## ThCr2Si2-type SrCo2Si2 (I4/mmm)
DFT (PBEsol) results
formation energy: -0.6 eV per atom

## Mo4Ta5V (P4/mmm)
r2SCAN+SOC results
remark: doubtful: it includes the strain energy of another functional's geometry
formation energy: -0.2 eV per atom

## Mn2S4V (C2/m)
vdW-DF-cx results
remark: doubtful: it includes the strain energy of another functional's geometry
formation energy: -0.8 eV per atom

## TiTa4W5 (P4/mmm)
PET-MAD-S 1.6 (machine-learned potential) results
formation energy: -0.1 eV per atom

## Ti2NbRu3 (P4/mmm)
BEEF-vdW results
remark: doubtful: it includes the strain energy of another functional's geometry
formation energy: -0.6 eV per atom

## Mo8TaW2 (C2/m)
OFR2 results
remark: doubtful: it includes the strain energy of another functional's geometry
formation energy: 0.0 eV per atom

## CuGe4 (P3121)
DFT (PBEsol) results
formation energy: 0.2 eV per atom

## Bi5GePt3 (P31m)
AM05 results
remark: doubtful: it includes the strain energy of another functional's geometry
formation energy: -0.1 eV per atom

## MgCu2 (P63/mmc)
r2SCAN meta-GGA results
formation energy: -0.1 eV per atom
observed: MgCu2 (Fd-3m): formation enthalpy -38.09 kJ/mol, or -0.1316 eV/atom (calorimetry)

## AsCu4La4P3 (Imm2)
DFT (PBEsol) results
formation energy: -1.0 eV per atom

## Sc6Zr3SO2 (C2/m)
MACE-MPA-0 (machine-learned potential) results
formation energy: -1.2 eV per atom

## GaInSe3 (Cmc21), free-standing 2D crystal, 1 layer thick
HSE06+D3(BJ) results
remark: doubtful: it includes the strain energy of another functional's geometry
formation energy: -0.6 eV per atom

## MgCu2SnSe4 (Pmn21)
r2SCAN meta-GGA results
formation energy: -0.6 eV per atom

## Cd2Zn3Hg3S6Se2 (P1)
r2SCAN meta-GGA results
remark: doubtful: it includes the strain energy of another functional's geometry
formation energy: -0.6 eV per atom

## AgAuCuIn3 (C2/m)
r2SCAN+SOC results
remark: doubtful: it includes the strain energy of another functional's geometry
formation energy: 0.0 eV per atom

## calcium metastannate (CaSnO3) (Cmcm)
r2SCAN meta-GGA results
formation energy: -2.5 eV per atom

## W5GeSi9 (I4mm)
LAK results
remark: doubtful: it includes the strain energy of another functional's geometry
formation energy: -0.2 eV per atom

## Ga6Mn5 (Immm)
SevenNet-l3i5 (machine-learned potential) results
formation energy: -0.2 eV per atom

## Hf3NZn3 (Fd-3m)
DFT (PBEsol) results
formation energy: -0.8 eV per atom

## Pd3TeSe3 (Cm)
SevenNet-0 (machine-learned potential) results
formation energy: -0.3 eV per atom

## HgI4In2Pb (C2/m)
PET-OMat-S+D3(BJ) (machine-learned potential) results
formation energy: -0.7 eV per atom

## Rh3Pt (P4/mmm)
DFT (PBEsol) results
formation energy: 0.0 eV per atom

## Cu2HfSe5Sr2 (C2/m)
HSE06 hybrid DFT results
remark: doubtful: it includes the strain energy of another functional's geometry
formation energy: -1.4 eV per atom

## SiO2 (C2/m)
r2SCAN+D3(BJ)-ATM results
remark: doubtful: it includes the strain energy of another functional's geometry
formation energy: -3.0 eV per atom
observed: SiO2 (alpha, P3121): formation enthalpy -910.94 kJ/mol (298 K)